DFT results

At the MACE-MPA-0 (machine-learned potential) level, SnGeSi2Te8 (P3) shows a ΔHf of 0.09 eV per atom. According to r²SCAN, Ba₂PbSnO₆ (P4/mmm, tetragonal) (under biaxial strain of -0.5% in the (001) plane) has an a of 4.194 Å, a c lattice constant of 8.469 Å, a density ρ of 7.765 g/cm^3, a ⟨dNN⟩ of 2.250 Å, a shortest Pb–neighbor distance in the first coordination shell of 2.097 Å and a maximum first-shell Pb–neighbour separation r_max of 2.191 Å. At the PBE+U level, Cu₃AsP₂Cl₂ (Fmm2, orthorhombic) (pressure: 6 GPa) shows a near-Fermi-level density of states (DOS, window half-width ≈ 0.2 eV) of 0.238 states/eV per atom. At the PET-OMat-S (machine-learned potential) level, Co7Pd3 (P3m1) (-1% uniaxial strain along [1-100]) shows a volume per atom of 12.3 Å³ per atom. At the GW (G0W0@PBE) level, matlockite PbFCl shows a calculated direct band gap of 5.396 eV. Measurements on it find a band gap of 5.2 eV (single crystal, reflection spectroscopy). According to rev-vdW-DF2, SeI₂ (P4₂/mnm, tetragonal) has a volume per atom of 40.7 Å³ per atom. At the PBE0@PBE level, Ga₂AlAs₃ (Imm2, orthorhombic) (under biaxial strain of +2% in the (001) plane) shows a calculated bandgap energy of 1.99 eV. At the HSE06@PBE level, Zr3HfO8 (P-4m2) (+2.25% biaxial strain in the (001) plane) shows a calculated bandgap energy of 5.71 eV. At the LDA level, CoAuCu₂Sn₄ (P3m1, trigonal) (pressure: 4.5 GPa) shows a near-Fermi-level density of states (DOS, window half-width ≈ 0.2 eV) of 0.373 states/eV per atom. At the GGA-PBEsol level, Ti2SiGe (P-6m2) (-2.4% biaxial strain in the (0001) plane, other dimensions held) shows an avg. Fermi velocity vF of 3.007 10⁵ m/s, a total energy per atom referenced to zero strain of 14.55 meV per atom and a mean in-plane stress (negative in compression) of -5.738 GPa. According to SevenNet-l3i5 (machine-learned potential), YCr₂B₆ (Immm, orthorhombic) (remark: without LO-TO splitting) has a highest optical phonon frequency at Γ of 975 1/cm. At the GGA-PBE level, Sc₄GaN₅ (I4/mmm, tetragonal) shows a ΔHf of -1.48 eV per atom. According to HSE06@PBE, a sheet of In4Se3S (+2% biaxial strain in its plane) (remark: doubtful) has an electron affinity χ of 4.57 eV. At the GFN1-xTB (tight binding) level, Al₄SbAs₃ (P4̄3m, cubic) (under biaxial strain of +1.5% in the (001) plane) shows a total energy per atom referenced to zero strain of 2.120 meV per atom and a mean in-plane stress (negative in compression) of 0.967 GPa. According to r²SCAN, GaAlN2 (Pmn21) has an arithmetic mean of the Voigt and Reuss shear moduli of 123.0 GPa, a VRH-averaged elastic modulus E of 307.3 GPa, an isotropic Poisson ratio (VRH) of 0.249, a HV (empirical estimate) of 18.57 GPa and an isotropic aggregate VP of 8.799 km/s. According to PBE+D3, Pb2CGe (P3m1) (remark: doubtful: it includes the strain energy of another functional's geometry) has a ΔHf of 1.04 eV per atom.